Computed values

K1 Nd1 Te4 (space group P4/nbm) by r²SCAN+rVV10 → E_f -1.14 eV/atom
Al9 Cu2 Sr1 (space group I41/amd), (101)-oriented surface by DFT-r2SCAN → work function 3.74 eV
LuAM (space group P21/c) by DFT-HSE06 → calculated Eg^dir 5.76 eV, theoretical density 7.64 g/cm^3, energy above the convex hull of competing phases 30 meV/atom
tau-boride Ni21B6Sb2 by DFT-r2SCAN → largest site-resolved magnetic moment 0.55 μB, Js 0.06 T, unsigned degree of spin polarisation at EF 24 %, FM stabilisation energy against the most favourable competing order 17 meV per magnetic atom
Pt1 Ru5 (space group Cmmm) by DFT-r2SCAN → shear modulus 200 GPa, Young's modulus of elasticity 498 GPa
C6 F12 Te2 (space group P21/c) by DD-RSH-CAM with spin-orbit coupling → calculated E_gap 4.98 eV
niobium-germanium (space group P42/n) by DFT-r2SCAN → calculated E_gap 0.00 eV; vs observed: Nb3Ge (Pm-3n): band gap 0 eV (a metal, no gap)
Mo1 W1 (space group Fd-3m), Si interstitial defect (Si(i)) by DFT-r2SCAN → volume occupied by a single inserted Si atom 21.3 Å³, change in total magnetization of the cell upon insertion of one Si atom 0.00 μB
K1 Mg1 P1 (space group P4/nmm), (001)-oriented surface by r²SCAN+rVV10 → valence band maximum below the vacuum level 2.06 eV
O16 Pt1 Si7 (space group C2) by DFT-r2SCAN → net magnetic moment μ 0.08 μB/atom
Gd1 In1 Mg1 (space group P-62m) by r²SCAN+rVV10 → E_f -0.49 eV/atom
LaNi2In2 (space group C2/m) by r²SCAN+rVV10 → shear modulus 33 GPa, Young's modulus of elasticity 88 GPa
Cd4 S3 Te1 (space group P-43m) by HSE06+D3 → net magnetic moment μ 0.00 μB/atom
Al1 As1 Cd1 Se1 (space group R3m) by TASK → calculated difference between the minimum direct gap and the fundamental gap with the TASK functional 0.00 eV
Al3 Si1 Y2 (space group Pmm2), (111)-oriented surface by RPBE → RPBE ΔE_ads(*Cl) -1.793 eV
Hf2AlN MAX phase, Zn interstitial defect (Zn(i)) by DFT-r2SCAN → binding energy (BE) of one additional Zn atom -0.18 eV, single-Zn insertion potential -0.09 V, volume occupied by a single inserted Zn atom 7.9 Å³, change in total magnetization of the cell upon insertion of one Zn atom 0.00 μB